K2HfAs2O6 (space group R-3m) by r²SCANh → net magnetic moment 0.00 μB/atom
NaAg5Se (space group #129) by r²SCAN+rVV10 → highest plasma frequency of any direction 5.08 eV, difference between the highest and the lowest plasma frequency 3.43 eV
Sb2O3 (space group Pnma) by r²SCAN+rVV10 → volume 17.2 Å³/atom; vs experiment: Sb2O3 (Fd-3m): volume 17.17 Å³/atom (diffraction)
Zn4InGaO7 (space group P63/mmc) by r²SCAN+rVV10 → calculated Kane energy of the transition across the least direct gap 2.46 eV
K3Na2ThP3 (space group #12) by HSE → calculated band gap 1.97 eV
LaRhZn2Al2 (space group #65) by GGA-PBEsol → net magnetic moment 0.00 μB/atom
cubic Rb2TiF6 by r²SCAN → density 3.51 g/cm³, energy above competing phases 19 meV/atom, cohesive energy 4.79 eV/atom; vs experiment: Rb2TiF6 (P-3m1): density 3.6 g/cm³
LaAgNb4O12 (space group #26) by r²SCAN → density 5.51 g/cm³, energy above competing phases 33 meV/atom, cohesive energy 6.52 eV/atom
kotulskite (PdTe) (space group P63/mmc), compare: mixture by GGA-PBE → band gap in PBE 0.00 eV; vs experiment: band gap 0 eV (a metal, no gap)
TiWP2 (space group #44) by r²SCAN, for the best-conducting or the mean polarisation → energy of the lowest plasmon for the best-conducting or the mean polarisation 21.74 eV
Be(BF4)F (space group #9), gap: HSE06, wavelength: 150, thickness: 500 by r²SCAN+rVV10 with independent particles and HSE06's gap, at long wavelengths → long-wave refractive index by independent particles 1.33, long-wave birefringence by independent particles 0.005
Ru2AlSi (space group #225) by anisotropic Eliashberg theory in PBEsol → superconducting temperature by anisotropic Eliashberg theory 0.7 K
TlNbWO6 (space group #46) by r²SCAN with spin-orbit coupling → spin splitting at the valence edge in r2SCAN 9 meV, spin splitting at the conduction edge in r2SCAN 102 meV, valley splitting of the valence edge in r2SCAN 9 meV
BaPbF6 (space group #148) by r²SCAN+rVV10 → calculated band gap 3.98 eV
Ba2NF (space group R-3m), gap: own, wavelength: 589, thickness: 500 by r²SCAN+rVV10 with independent particles and r²SCAN+rVV10's gap, where absorption reaches 1 per μm → photon energy at which absorption reaches 1 per μm 1.33 eV
NaBF4 (space group #88) by HSE → calculated band gap 10.50 eV